Calculated properties

Calculations on Co2FeGa [Fm-3m] with hybrid DFT (HSE06) yield a Co spin magnetic moment ms of 1.69 Bohr magnetons and a Fe spin magnetic moment ms of 3.23 Bohr magnetons.
Calculations on kamiokite (Fe2Mo3O8) with RPBE yield a theoretical VBM–CBM gap of 0.0 eV. In the lab, Fe2Mo3O8 (P63mc) shows a band gap of 1.0 eV (polar hexagonal A2Mo3O8 (kamiokite type), single crystal, optical transmittance).
With r²SCAN+rVV10, we obtain for CeTe3 [Cmcm] a ΔHf of -1.2 eV atom⁻¹.
Calculations on B1 LaN with revPBE yield an atomic volume of 19 A^3/atom. Measurements on it find a volume of 18.62 Å³/atom (diffraction).